Simulation summary

r²SCAN predicts that Ba2CoWO6 (space group Fm-3m) has a Co spin magnetic moment m_s of 2.61 Bohr magnetons. Experiment gives it an ordered moment of 2 μB (cubic double perovskite, rock-salt ordered, powder, for Co, 2 K, neutron diffraction).